Computed values

We ran DFT-r2SCAN on AsCo$_2$NiTe$_2$ [P6$_3$/mmc, #194] (spin polarisation off) and found that its atomic volume is 18.2 Å3/atom.

When Br$_2$F$_2$Pt [P2$_1$/c, #14] is calculated with r²SCAN+rVV10, the atomic volume is 19.7 Å3/atom.

When K2Ba5Mg3H18 [R-3m] is calculated with DFT-r2SCAN, the atomic volume is 15.5 Å3/atom.

We ran DFT-HSE06 on CaO$_3$Zr [R3c, #161] and found that its atomic volume is 13.2 Å3/atom. Measurements on CaO3Zr (Pm-3m) find a volume of 12.99 Å³/atom (diffraction).